Simulation summary

## cubic K2GeF6 (space group No. 225)
PBEsol results
remark: without LO-TO splitting
top optical phonon: 609 cm-1
experiment: K2GeF6 (P-3m1): highest zone-centre phonon = 630 cm⁻¹ (powder, Raman)